PBEsol predicts that PbMg₄Te₂Se₃ (space group Cm, #8) has a calculated band gap of 1.85 eV. HSE06 gives TiSi₃O₈ (space group P-4, #81) a calculated band gap of 6.35 eV. HSE06 gives alpha′-Ag3In (space group Pm-3m) (+0.5% uniaxial strain along [111]) a calculated band gap of 0.00 eV. HSE06 predicts that Ca₂N₂S (space group C2/c, #15) (-0.8% uniaxial strain along [010]) (remark: doubtful) has a calculated band gap of 0.20 eV. HSE06 gives AsTe (space group I4/mmm, #139) a calculated band gap of 0.00 eV. PBEsol predicts that ZrV₄W (space group F-43m, #216) (at 3 GPa) has a calculated band gap of 0.00 eV. OFR2 gives ordered Ba₀.₇₅Sr₀.₂₅C₂ (space group C2, #5) (+1.8% shear strain between [100] and [010]) a calculated band gap of 2.24 eV. PBEsol+DMFT gives Sc₂MnAuC (space group P4/mmm, #123) (at 4 GPa) (remark: not the ground state) a calculated band gap of 0.00 eV. optB88-vdW gives In₂ZrF₆ (space group P-3m1, #164) (-3.6% biaxial strain in the (0001) plane) a calculated band gap of 3.64 eV. rev-vdW-DF2 predicts that AuGa (space group P2₁/m, #11) (on the lattice of AuSn) has a calculated band gap of 0.00 eV. As measured, unstrained AuGa (Pnma) has a band gap of 0 eV (a metal, no gap). HSE06 predicts that BaMn₂PAs (space group I4mm, #107) (remark: doubtful: it relaxed to a cell whose proportions differ from the given one's by over 8%) has a calculated band gap of 0.00 eV. HSE12s+SOC predicts that 1T-PtSe₂ (+1% uniaxial strain along [11-20]) has a calculated band gap of 0.00 eV. In the lab, PtSe2 (1T, P-3m1) shows a band gap of 0.62 eV (film, bilayer, scanning tunneling spectroscopy). HSE06 gives Li₂PbI₄ (space group C2/m, #12) a calculated band gap of 3.36 eV. HSE06 predicts that BaYF₅ (space group P4/mmm, #123) has a calculated band gap of 8.79 eV. HSE12 gives ordered Sc₀.₇₅In₀.₂₅N (space group Pmmm, #47) a calculated band gap of 2.13 eV. AM05 gives Cs₂K₂OAt₂ (space group I4/mmm, #139) a calculated band gap of 1.23 eV.